First-principles data

With HSE06@PBE, we obtain for a neutral S vacancy in Cd2SeS [P-4m2] (32-atom cell) a calculated width of the largest electronic gap close to E_F of 2.388 eV and a calculated energy of the lowest unoccupied state relative to the highest occupied state of 2.388 eV.
With HSE06@PBE, we obtain for MgZn3O4 [P3m1, trigonal] a calculated width of the largest electronic gap close to E_F of 3.018 eV and a calculated energy of the lowest unoccupied state relative to the highest occupied state of 3.018 eV. Experimentally, Mg0.25Zn0.75O (alloy, wurtzite, P63mc) has a band gap of 3.8 eV (film, 300 K, optical absorption).
Calculations on a neutral boron vacancy (next to 3 As and 1 Sb) in B2AsSb [R3m, rhombohedral] (periodic cell with 28 atoms) with DFT (PBE) yield a calculated width of the largest electronic gap close to E_F of 0.719 eV and a calculated energy of the lowest unoccupied state relative to the highest occupied state of 0.000 eV.
With HSE06@PBE, we obtain for a neutral sulfur vacancy (3-fold site) in Sr2MgB2S6 [C2/m, monoclinic] (periodic cell with 33 atoms) a calculated width of the largest electronic gap close to E_F of 1.629 eV and a calculated energy of the lowest unoccupied state relative to the highest occupied state of 1.267 eV.